First-principles data

[DFT-r2SCAN] Ca2Pd6P (space group C2/m, monoclinic): theoretical bandgap = 0.0 eV
[r2SCAN+U] K2Na2NbW3O12 (space group Pmm2, orthorhombic): theoretical bandgap = 0.0 eV
[DFT-HSE06] Li6PdH8 (space group Fm-3m, cubic): theoretical bandgap = 0.0 eV
[DFT-HSE06] Cs3NbCl7 (space group P4/mbm, tetragonal): theoretical bandgap = 1.6 eV
[DFT-HSE06] BaAu2SiTe4 (space group I-42m, tetragonal): theoretical bandgap = 0.0 eV
[DFT-HSE06] Ba8P5H (space group I-4): theoretical bandgap = 1.9 eV
[DFT-HSE06] Li4Mn3O7 (space group P-1): theoretical bandgap = 2.8 eV
[DFT-HSE06] BiCuPdSe3 (space group P212121, orthorhombic): theoretical bandgap = 1.0 eV
[DFT-r2SCAN] GaGeV8S16 (space group P-4m2, tetragonal): theoretical bandgap = 0.2 eV
[DFT-HSE06] RbKWS4 (space group P21/m): theoretical bandgap = 2.8 eV
[r2SCAN+U] SrNpTiO6 (space group P-31c): theoretical bandgap = 2.5 eV
[DFT-HSE06] TlNiAsO4 (space group R-3, rhombohedral): theoretical bandgap = 4.5 eV
[DFT-HSE06] CsUBS4 (space group P21/m, monoclinic): theoretical bandgap = 2.1 eV
[DFT-r2SCAN] Mg3Ga12Sn (space group P4/mmm, tetragonal): theoretical bandgap = 0.0 eV
[DFT-r2SCAN] Ca6Zn5In (space group Cmmm): theoretical bandgap = 0.0 eV
[DFT-HSE06] Pt5Zn2Ge (space group Pbam, orthorhombic): theoretical bandgap = 0.0 eV
[GW (G0W0 from r2SCAN)] titanium(III) oxide chloride (TiOCl) (space group Pmmn, orthorhombic): theoretical bandgap = 1.8 eV; vs lab value: optical gap 2.0 eV (at an unstated temperature, by optical spectroscopy)
[DFT-HSE06] Ba2NbMoO6 (space group Fm-3m): theoretical bandgap = 1.2 eV
[DFT-HSE06] Sc2Zr4Ga3N3 (space group C2/c, monoclinic): theoretical bandgap = 0.0 eV
[DFT-HSE06] CsRhPbH6 (space group P3m1, trigonal): theoretical bandgap = 2.8 eV
[DFT-HSE06] GeI2 (space group P63mc): theoretical bandgap = 2.6 eV; vs lab value: GeI2 (P-3m1): band gap 2.59 eV (optical measurement)
[DFT-r2SCAN] BaSc2As2O (space group P4/mmm, tetragonal): theoretical bandgap = 0.0 eV
[r2SCAN+rVV10] K6CoS4 (space group P63mc, hexagonal): theoretical bandgap = 1.6 eV
[DFT-HSE06] K3Y2ScSe6 (space group C2/m, monoclinic): theoretical bandgap = 2.6 eV
[r2SCAN+rVV10] Sn6PSe3S2 (space group C2/m): theoretical bandgap = 0.0 eV
[DFT-HSE06] HfPSe (space group Immm, orthorhombic): theoretical bandgap = 0.0 eV
[DFT-HSE06] Ag2Cr3TaS8 (space group P1, triclinic): theoretical bandgap = 1.5 eV
[GW (G0W0 from r2SCAN)] Ca2NiMnO6 (space group P312): theoretical bandgap = 2.8 eV
[DFT-HSE06] CrPSe3S (space group C2/m, monoclinic): theoretical bandgap = 1.4 eV
[r2SCAN+rVV10] K2BaSn2S4 (space group C2/m, monoclinic): theoretical bandgap = 1.0 eV
[DFT-HSE06] CdFeNpO6 (space group P42nm, tetragonal): theoretical bandgap = 2.4 eV
[DFT-r2SCAN] Y4C2F (space group Imma, orthorhombic): theoretical bandgap = 0.0 eV